{"compound": "Ag3TaS4", "space_group": "#215", "system": "F atom occupying a S lattice site", "method": "r2SCAN+rVV10 with HSE06 band edges", "E(+1/0) - E_VBM [eV]": 1.66, "E_CBM - E(+1/0) [eV]": 1.12, "E(0/-1) - E_VBM [eV]": 1.72, "E_CBM - E(0/-1) [eV]": 1.06}
{"compound": "La2NiScO6 (10-1) surface", "space_group": "#14", "system": "top layer O, then O and O, from the bulk band edges", "method": "DFT-HSE06", "IP [eV]": 6.37}
{"compound": "BaAg2PdF6", "space_group": "#12", "system": "F self-interstitial, at the chemical potential limit most favorable to the defect", "method": "r2SCAN with HSE06 band edges", "remark": "further charges may be stable", "formation energy E_f of the defect with charge 0 for a Fermi level at the top of the valence band [eV]": 0.19, "formation energy E_f of the defect with charge -1 for a Fermi level at the top of the valence band [eV]": 1.52}
{"compound": "AgCu2PSe4", "space_group": "I-42m", "system": "(001) surface, ending in half a plane of Cu over 2 Se", "method": "DFT-r2SCAN", "surface energy σ [J m-2]": 0.30}
{"compound": "Zn2Sn2Sb3As (100) surface", "space_group": "#5", "system": "top layer half a layer of Sb, then ZnSn", "method": "r2SCAN+rVV10", "surface energy σ [J m-2]": 0.69}
{"compound": "4H-SiC", "space_group": "P63mc", "system": "Ge on Si's site next to a vacancy of Si", "method": "DFT-HSE06", "remark": "Ge_Si–v_Si can rearrange into a lower defect", "E(-1/-2) - E_VBM [eV]": 2.41, "E_CBM - E(-1/-2) [eV]": 0.73, "E(-2/-3) - E_VBM [eV]": 2.72, "E_CBM - E(-2/-3) [eV]": 0.42}
{"compound": "defect chalcopyrite zinc aluminum telluride", "system": "Te self-interstitial", "method": "r2SCAN+rVV10 with HSE06 band edges", "E(+2/+1) - E_VBM [eV]": 0.58, "E_CBM - E(+2/+1) [eV]": 1.86, "E(+1/0) - E_VBM [eV]": 0.66, "E_CBM - E(+1/0) [eV]": 1.79, "E(0/-1) - E_VBM [eV]": 2.14, "E_CBM - E(0/-1) [eV]": 0.30}
{"compound": "strontium tin oxide (101) surface", "space_group": "#74", "system": "top layer Sr2O2, then O, from the bulk band edges", "method": "DFT-r2SCAN", "IP [eV]": 4.44, "lab value": "SrSnO3 (Pnma): ionisation energy = 8.024 eV (film, 11 nm, in situ UPS)"}
{"compound": "RbBSe3", "space_group": "P21/c", "system": "self-trapped hole", "method": "r2SCAN+rVV10", "remark": "no self-trapped carrier was found", "polaron stabilization energy [eV]": 0.00}
{"compound": "strontium iron arsenide (001) surface", "space_group": "#139", "system": "top layer half a layer of Sr, then As", "method": "DFT-r2SCAN", "site-projected magnetic moment of the outermost Fe atoms [μ_B]": 2.89}
{"compound": "LaF3", "space_group": "P63cm", "system": "(10-10) surface, ending in F over LaF, F and LaF3, from the bulk band edges", "method": "DFT-r2SCAN", "electron affinity χ [eV]": 1.11}
{"compound": "vacancy-ordered double perovskite Rb2ZrCl6", "space_group": "Fm-3m", "system": "(110) surface, ending in half a plane of Cl over Rb2ZrCl2", "method": "r2SCAN+rVV10", "calculated band gap at the surface [eV]": 3.94}